First-principles data

We ran r²SCAN on tetragonal cerium nickel borocarbide (CeNi₂B₂C) (I4/mmm) and found that its formation energy is -0.51 eV/atom. When Li2HgS2 (I4/mmm) is calculated with r²SCAN, the volume is 26.5 Å³/atom. We ran GGA-PBE on wolframite-type gallium tantalate and found that its shear modulus is 83 GPa and its Young's modulus is 218 GPa. We ran GGA-PBE on tetragonal Au₆GdSi₂ (I4/mmm) and found that its shear modulus is 27.8 GPa and its Young's modulus is 77 GPa. When monoclinic Ru₃ZrSr₄O₁₂ (P2₁/c) is calculated with r²SCAN, the formation energy is -2.44 eV/atom. We ran r2SCAN+U+rVV10 on orthorhombic FeAgOBr₂ (Pmmn) and found that its formation energy is -0.88 eV/atom. We ran r2SCAN+D4 on tellurium-I and found that its density is 6.08 g/cm³ and its energy above competing phases is 0 meV/atom. Experiment gives it a density of 6.23 g/cm³ (A8, X-ray). When Pb2MgTeO6 (R3) is calculated with r²SCAN, the calculated least direct gap is 3.51 eV. When tetragonal Mn₃LiO₂F₃ (P4̄m2) is calculated with r2SCAN+U, the formation energy is -2.48 eV/atom. We ran r2SCAN+U on tetragonal TiFeBa₂O₆ (I4/mmm) and found that its formation energy is -2.78 eV/atom. We ran r²SCAN on tetragonal Sn₄Ir₃Ca (P4/mmm) (NSP calculation) and found that its density is 10.49 g/cm³, its cohesive energy is 4.92 eV/atom and its states at Fermi level is 0.49 per eV per atom. We ran GGA-PBE on V5C2H4 (I4/mmm) and found that its shear modulus is 116 GPa and its Young's modulus is 296 GPa. When cubic AuLaTe (F4̄3m) is calculated with GGA-PBE, the calculated least direct gap is 1.31 eV. When rhombohedral TaNiBa₂O₆ (R3̄m) (compare: mixture) is calculated with RPBE, the volume in RPBE is 14.77 Å³ per atom, the formation energy in RPBE is -2.269 eV per atom and the largest moment on an atom in RPBE is 1.62 μB. When triclinic lithium cobalt silicate (Li₂CoSiO₄) (P1) is calculated with r2SCAN+U, the calculated least direct gap is 3.78 eV. We ran r2SCAN+U on tetragonal rubidium tetrafluoroferrate(III) (RbFeF₄) (I4̄2m) and found that its volume is 20.3 Å³/atom. In the lab, RbFeF4 (Pbcm) shows a volume of 15.10 Å³/atom (diffraction). When tetragonal thallium tetrafluoroborate (TlBF₄) (I4₁/amd) is calculated with r2SCAN with spin-orbit coupling, the spin splitting at the valence edge in r2SCAN is 0.000 meV, the Rashba coefficient of the valence edge in r2SCAN is 0.00 eV Å, the spin splitting at the conduction edge in r2SCAN is 0.000 meV, the Rashba coefficient of the conduction edge in r2SCAN is 0.00 eV Å and the valley splitting of the valence edge in r2SCAN is 0.000 meV. We ran r²SCAN on monoclinic Fe₃Na₂O₄N (P2₁) and found that its calculated band gap is 1.60 eV. When rhombohedral V₄Ba₃Tl₄O₁₅ (R3̄m) is calculated with r2SCAN+U, the magnetic moment is 0.00 μB/atom. We ran r²SCAN on trigonal WOsLiO₆ (P3̄1c) and found that its volume is 10.4 Å³/atom. When RaMn2Bi2 (P-3m1) is calculated with r²SCAN, the density is 7.45 g/cm³, the energy above competing phases is 76 meV/atom and the cohesive energy is 2.93 eV/atom. We ran r2SCAN+U on orthorhombic V₂MgO₄ (Ama2) and found that its formation energy is -2.64 eV/atom. When Sc3NiPd2Al3 (P-62m) is calculated with r²SCAN, the formation energy is -0.81 eV/atom. We ran r²SCAN on rhombohedral BiTl₂Pd₃S (R3m) and found that its calculated band gap is 0.00 eV.